DFT results

Q: What does PBE+D3 give for α-disodium disulfide (at 0.5 GPa)?
A: The volume is 21.8 Å³ per atom.
In the lab, NaS (R-3m) at ambient pressure shows a volume of 26.23 Å³/atom (diffraction).